C14H20N6NiS4 (P-1): theory against experiment

Volume: measured: 11.80 Å³/atom (293 K, diffraction) | calculated: r2SCAN+rVV10 11.09 Å³/atom